Simulation summary

ordered CdS0.4Se0.6 [C2], (100)-oriented surface, film thickness 14.2 Å | DFT-PBEsol | valence band maximum below the vacuum level: 5.75 eV
corundum-type gallia, (0001)-oriented surface, film thickness 6.7 Å | PBEsol+D3 | valence band maximum below the vacuum level: 6.97 eV
KScTi2O6 [C2/c], (001) surface, 8.8 Å film | EV93 | electron affinity: 2.03 eV
beta-digallium triselenide, Sc-on-Ga substitution (Sc_{Ga}) (site 2 of 2), 1/20 substitution | DFT-HSE06 | substitution energy: -2.05 eV
RaPo3 [P4/mbm], (100) surface, 8.2 Å film | BEEF-vdW | electron affinity: 4.26 eV
SrB2C2 [P4/mbm], (100)-oriented surface, film thickness 5.4 Å | DFT-HSE06 (remark: doubtful: it includes the strain energy of another functional's geometry) | surface energy γ: 2.03 J/m2
cerium disulfide [Fm-3m] | MS1 | mean atomic volume: 23.5 Å³ per atom [measured: CeS2 (Pnma): volume 22.42 Å³/atom (diffraction)]
Ba2Cu3O5 [Immm] | HISS | calculated bandgap energy: 0.00 eV
KGeTe3 [P-1], (001)-oriented surface, film thickness 19.6 Å | DFT-PBEsol | calculated minimum direct energy gap: 0.570 eV
Li2TiTeO6 [R3] | DFT-HSE06 | calculated largest gap near EF: 4.034 eV | calculated occupied-unoccupied gap: 4.034 eV [measured: Li2TiTeO6 (Pnn2): band gap 3.67 eV]
B20 PdAl, Ge-on-Pd substitution (Ge_{Pd}), 1/16 substitution | r2SCAN+SOC (remark: doubtful: it includes the strain energy of another functional's geometry) | substitution energy: 2.58 eV
TaIrNiZn [I-4m2], (100)-oriented surface, film thickness 7.8 Å | DFT-HSE06 | DOS near EF (about ±0.2 eV): 0.440 states/eV per atom
NbW3Mo2 [Imma], (110)-oriented surface, film thickness 6.1 Å | DFT-r2SCAN | average nearest-neighbor distance ⟨dNN⟩: 2.617 Å | geometric slab thickness excluding atomic radii: 5.029 Å | smallest interatomic separation: 2.519 Å
cadmium(II) sulfide [P42/mnm], (001)-oriented surface, film thickness 10.4 Å | DFT-r2SCAN | electron affinity: 4.15 eV [measured: CdS (P63mc): electron affinity 4.8 eV (single crystal, photoemission)]
Zr3AlN2 [P63/mmc], Nb-on-Zr substitution (Nb_{Zr}) (6-fold site), 1/24 substitution | PET-OMat-S (machine-learned potential) | substitution energy: 1.63 eV
L12 FePd3 [Pm-3m], Mo-on-Fe substitution (Mo_{Fe}), 1/8 substitution | DFT-r2SCAN | substitution energy: 0.45 eV
ScAlCl6 [R3] | DFT (LDA) | calculated bandgap energy: 3.54 eV
YPd5Si [P4/mmm], Au-on-Pd substitution (Au_{Pd}) (12-fold site), 1/20 substitution | r2SCAN+rVV10 | DOS near EF (about ±0.4 eV): 0.182 states/eV per atom
La2NiPtO6 [C2/m] | DD-RSH-CAM (remark: not the ground state) | calculated largest gap near EF: 3.929 eV | calculated occupied-unoccupied gap: 3.929 eV | maximum spin magnetic moment on a single atom: 1.825 μ_B
arsenic dioxide, P-on-O substitution (P_{O}) (site 1 of 3) in a sheet, 1/16 substitution | DFT-PBEsol (remark: doubtful) | valence band maximum below the vacuum level: 7.13 eV
Y8Ag2Ga, (100)-oriented film, thickness ≈ 8 Å, indices referred to the ordered cell | WC | calculated bandgap energy: 0.00 eV
CrRhPtPd [P4mm], Mn substituting for Cr, 1 in 8 | DFT-HSE06 | DOS near EF (about ±0.4 eV): 0.505 states/eV per atom | spin polarization ratio near the Fermi energy: 1.85 % | net magnetic moment of the simulation cell (spin only): 0.493 μ_B | maximum spin magnetic moment on a single atom: 3.936 μ_B
L12 Pt3Ag [Pm-3m], Ti substituting for Ag, 1 in 8 | mBEEF | DOS near EF (about ±0.4 eV): 0.813 states/eV per atom
Sc3HfN4 [Cmmm] | DFT-PBEsol | mean atomic volume: 11.2 Å³ per atom
PdW31 [Fm-3m] | AM05 | DOS near EF (about ±0.4 eV): 0.532 states/eV per atom
rhombohedral trinickel carbide, Si-on-C substitution (Si_{C}), 1/8 substitution | DFT-PBEsol | substitution energy: 0.67 eV
SrPdSb, (11-20)-oriented film, thickness ≈ 9 Å, indices referred to the ordered cell | MS-PBEl | DOS near EF (about ±0.2 eV): 0.672 states/eV per atom
K2TeSe3 [P21/c] | DFT-HSE06 | formation energy from the elements: -0.80 eV/atom
Cs2SrZn2S4 [C2/m], (010)-oriented surface, film thickness 8.1 Å | DFT-PBEsol | surface energy γ: 0.51 J/m2
ordered ZnSe0.125Te0.875 [Cm], neutral Te vacancy (V_{Te}) (site 2 of 5), periodic cell with 32 atoms | r2SCAN+SOC | calculated largest gap near EF: 1.223 eV | calculated occupied-unoccupied gap: 1.223 eV
SrAgZn2In [Imm2], (100)-oriented surface, film thickness 8.7 Å | r2SCAN+SOC | work function Φ: 3.43 eV
MgSc2Pd4Sn [R-3m], (11-20)-oriented surface, film thickness 11.4 Å | DFT-r2SCAN | average nearest-neighbor distance ⟨dNN⟩: 2.729 Å | geometric slab thickness excluding atomic radii: 9.420 Å | smallest interatomic separation: 2.658 Å